- In$_3$Al$_2$GaN$_5$As (#8), -1.5% strain applied along the [010] axis: r2SCAN cell volume per atom 14.6 Å³/atom
- Pt$_2$Fe$_5$Pd (#44): SevenNet-0 (machine-learned potential) cell volume per atom 13.7 Å³/atom
- SnSi6C3Ge4 (Cm): PBEsol cell volume per atom 16.1 Å³/atom
- SrMgCu$_4$Sn$_2$ (#166): PBEsol cell volume per atom 18.6 Å³/atom
- SrNbPO$_2$ (#123): SevenNet-l3i5 (machine-learned potential) cell volume per atom 16.7 Å³/atom
- PbMgPF (#129): SCAN+rVV10 cell volume per atom 19.4 Å³/atom
- W$_{18}$O$_{49}$ (#10), (001)-plane biaxial strain: +0.75%: PBEsol cell volume per atom 13.3 Å³/atom; vs measured: unstrained W18O49 (P2/m): volume 13.16 Å³/atom (diffraction)
- ScFe$_5$ (#191): r2SCAN cell volume per atom 14.0 Å³/atom
- TaTiSi (#189): PBEsol cell volume per atom 15.4 Å³/atom
- Cd$_2$Mn$_2$SeTe$_3$ (#156): PBEsol cell volume per atom 30.4 Å³/atom
- YScPt2 (P4/mmm): SCAN+rVV10 cell volume per atom 18.8 Å³/atom
- Ba2BiNbO6 (I4/m): MACE-MPA-0+D3(BJ) (machine-learned potential) cell volume per atom 16.1 Å³/atom
- Ti$_3$MnPd$_4$ (#123): MACE-MPA-0 (machine-learned potential) cell volume per atom 15.1 Å³/atom
- Ta$_2$CrAg (#123): revTPSS cell volume per atom 16.0 Å³/atom
- DyCuNiGe2 (I-4m2): PBEsol cell volume per atom 16.0 Å³/atom
- alpha-CuGaO$_2$, -0.75% strain applied along the [11$\bar{2}$0] axis: HSE06 cell volume per atom 11.0 Å³/atom; vs measured: unstrained CuGaO2 (R-3m): volume 11.32 Å³/atom (diffraction)